Volume: calculated and measured

C6H3N5 (P21/c)
- measured: 11.39 Å³/atom (100 K, diffraction)
- calculated, r²SCAN+rVV10: 10.88 Å³/atom

C4H8ClNO2S (P21/c)
- measured: 10.75 Å³/atom (173 K, diffraction)
- calculated, r²SCAN+rVV10: 10.22 Å³/atom

KNi(N2HS2)(CN)2 (P21/c)
- measured: 18.15 Å³/atom (diffraction)
- calculated, r²SCAN+rVV10: 16.92 Å³/atom

NdAgP4O12 (P21/c)
- measured: 13.23 Å³/atom (diffraction)
- calculated, r2SCAN: 13.26 Å³/atom

phenakite-type Li2BeF4
- measured: 10.82 Å³/atom (diffraction)
- calculated, PBE0: 10.87 Å³/atom
- calculated, r2SCAN: 10.7 Å³/atom
- calculated, PBE: 11.26 Å³/atom

C26H14Cl2N2O4 (P-1)
- measured: 11.18 Å³/atom (296 K, diffraction)
- calculated, r²SCAN+rVV10: 10.5 Å³/atom

C6H14Cl2N2O2Zn (P-1)
- measured: 11.14 Å³/atom (150 K, diffraction)
- calculated, r²SCAN+rVV10: 10.24 Å³/atom
- calculated, rVV10: 10.43 Å³/atom

FeC2N4H2 (Pnnm)
- measured: 10.84 Å³/atom (293 K, diffraction)
- calculated, r2SCAN: 10.67 Å³/atom
- calculated, r²SCAN+rVV10: 10.37 Å³/atom

CH7NO (Pbca)
- measured: 8.01 Å³/atom (4 K, diffraction)
- measured: 8.34 Å³/atom (180 K, diffraction)
- calculated, r²SCAN+rVV10: 7.38 Å³/atom

NH4NaMnP2O7·3H2O (Cc)
- measured: 9.02 Å³/atom (diffraction)
- calculated, r²SCAN+U: 8.86 Å³/atom

CsAlBP2O8(OH) (P21/c)
- measured: 12.25 Å³/atom (295 K, diffraction)
- calculated, r2SCAN: 12.4 Å³/atom

FeC6N6H4 (P21/c)
- measured: 13.69 Å³/atom (diffraction)
- calculated, r²SCAN+rVV10: 13 Å³/atom

C7H8AuBrN2 (P-1)
- measured: 11.68 Å³/atom (100 K, diffraction)
- calculated, r²SCAN+rVV10: 11.12 Å³/atom

PdAs2 (Pa-3)
- measured: 17.87 Å³/atom (diffraction)
- measured: 17.81 Å³/atom (diffraction)
- calculated, r2SCAN: 18.26 Å³/atom
- calculated, LDA: 17.47 Å³/atom
- calculated, PBE: 18.68 Å³/atom

pyrochroite (Mn(OH)2) (P-3m1)
- measured: 8.20 Å³/atom (300 K, diffraction)
- calculated, PBE: 9.37 Å³/atom

CsFeBr4 (Pnma)
- measured: 36.72 Å³/atom (299 K, diffraction)
- calculated, r²SCAN+U+rVV10: 36.62 Å³/atom